First-principles data

Task: estimate the r2SCAN+U result for monoclinic Zn3Ni3Sb4O16 [P21/c] (remark: the magnetic order is undecided).
Answer: net magnetization 0.1 Bohr magnetons per atom

Q: What does HSE06 hybrid DFT give for tetragonal ZnBeSi2N4 [I-4]?
A: The theoretical lowest direct bandgap is 4.97 eV.

Task: estimate the r2SCAN+rVV10 result for rhombohedral Cu9S5.
Answer: difference in %R between polarizations (λ = 633 nm) 4 points

Task: estimate the HSE06 hybrid DFT result for Ba2CaTeO6 [Fm-3m].
Answer: theoretical bandgap 5.3 eV

Q: What does r2SCAN's bands fitted to HSE06's (without spin-orbit coupling) give for cubic Mg3ZnTe4 [P-43m] (temperature: 900, bands: hse06, carriers: holes, doping: 19)?
A: The HSE06 band gap of the band structure used is 2.82 eV.

Task: estimate the r2SCAN meta-GGA result for Ga2O3 [Cmc21].
Answer: atomic volume 14 Å3/atom
As measured, Ga2O3 (C2/m) has a volume of 10.44 Å³/atom (273 K, diffraction).

Task: estimate the DD-RSH-CAM result for Sc2O2S [P63/mmc].
Answer: theoretical difference between the lowest direct and fundamental band gaps (E_dir − E_g) in DD-RSH-CAM 0.42 eV

Q: What does PBE0 give for Dy2SiO5 [C2/c] (remark: 4f moments left out)?
A: The net magnetization is 0.0 Bohr magnetons per atom.

Q: What does Ziman's formula (on r2SCAN's electron-phonon coupling, with PBEsol's spin-orbit correction) give for TiP-type HfAs?
A: The (1/ρ)(dρ/dT) of the phonon-limited resistivity at 300 K in r2SCAN with any SOC correction is 0.354 % per K.

Q: What does r2SCANh give for monoclinic Pb2Ti3O8 [P21/m]?
A: The net magnetization is 0.0 Bohr magnetons per atom.

Task: estimate the r2SCAN+rVV10 result for monoclinic Sr3Ga2P4 [C2/c].
Answer: atomic volume 25 Å3/atom

Q: What does TASK give for tetragonal BeCdGe2P4 [I-4]?
A: The theoretical direct–fundamental bandgap difference (TASK) is 0.31 eV.

Q: What does r2SCAN, for the best-conducting or the mean polarisation give for rhombohedral FeCo5Al4 [R-3m] (remark: above a zero of ε1 at 0.57 eV that is too damped to count)?
A: The lowest plasmon energy ħω_p (highest-conductivity or averaged polarization) is 18.97 eV.

Q: What does r2SCAN, from the Fermi surface give for orthorhombic SrMgPt [Pnma]?
A: The average unscreened plasma frequency is 3.73 eV.

Q: What does r2SCAN+rVV10, with independent particles give for rhombohedral CaPd6Sn4 [R-3m]?
A: The imaginary part of the film's refractive index at 365 nm is 2.23 and the film n at 365 nm is 1.83.

Task: estimate the r2SCAN meta-GGA result for Nb2CAs MAX phase.
Answer: shear modulus 131 GPa and elastic modulus (E) 327 GPa

Q: What does HSE06 hybrid DFT give for rhombohedral P2Te3 [R-3m]?
A: The theoretical bandgap is 0.2 eV.

Q: What does r2SCAN+U give for Mg2V4O9 [P-1]?
A: The calculated density is 4.40 g/cc and the formation energy with respect to competing phases is 36 meV/atom.

Q: What does r2SCAN meta-GGA give for orthorhombic Rb2LaNb2O7 [Cmcm]?
A: The energy width ΔE of the transparent range above the lowest plasmon resonance is 3.03 eV, the width of the spectral range with hyperbolic behavior is 0.96 eV, the CIELAB chroma C*_ab is 9, the perceptual lightness L* is 34, the colour coordinate a* is -1 and the b* value is -9.

Task: estimate the r2SCAN meta-GGA result for Ba5Mo2N7 [P-1] (remark: without LO-TO splitting).
Answer: highest optical phonon frequency at Γ 842 cm-1

Q: What does r2SCAN meta-GGA give for the (001) surface plane of monoclinic Sr3Ga3N5 [C2/c] (remark: may be polar)?
A: The surface energy γ is 1.0 J/m2.

Q: What does HSE06 hybrid DFT give for hexagonal TlScS2 [P63/mmc]?
A: The theoretical bandgap is 1.4 eV.
In the lab, it shows a band gap of 1.51 eV (optical).

Task: estimate the r2SCAN+rVV10 result for cubic SrTiO3 [Pm-3m].
Answer: bulk modulus 194 GPa
Measurements on it find a bulk modulus of 183 GPa (cubic, polycrystal, 293 K).

Q: What does r2SCAN+rVV10 give for TiTa2Se4 [C2/m]?
A: The ΔE_f is -1.0 eV/atom.

Task: estimate the r2SCAN meta-GGA result for the (100) surface plane of monoclinic Pd13Te2 [C2/m].
Answer: workfunction 4.8 eV

Q: What does r2SCAN+rVV10 give for La6N5 [P-3m1]?
A: The atomic volume is 21 Å3/atom.

Task: estimate the r2SCAN meta-GGA result for berlinite-type GaPO4.
Answer: optical dielectric constant calculated with r2SCAN 2.60
Experimentally, it has an electronic permittivity of 2.57 (optical).

Q: What does r2SCAN+rVV10 give for orthorhombic Cs3(O2)2 [Fdd2]?
A: The calculated density is 4.66 g/cc, the formation energy with respect to competing phases is 2 meV/atom and the cohesive energy is 3.08 eV/atom.

Task: estimate the r2SCAN+U result for orthorhombic BaCu3O4 [Cmmm].
Answer: shear modulus 41 GPa and elastic modulus (E) 107 GPa

Q: What does HSE06 hybrid DFT give for monoclinic Ag2HgSnTeS3 [Cm]?
A: The theoretical bandgap is 0.7 eV.

Q: What does r2SCAN+rVV10 give for Rb2Nb3Cl9 [C2/m]?
A: The theoretical bandgap is 1.2 eV.

Q: What does a learned potential, quasi-harmonic to first order, on a structure that the potential relaxed and DFT didn't give for hexagonal GaHf3N2 [P63/mmc]?
A: The α_c (300 K, MLIP) is 4.9 ppm/K.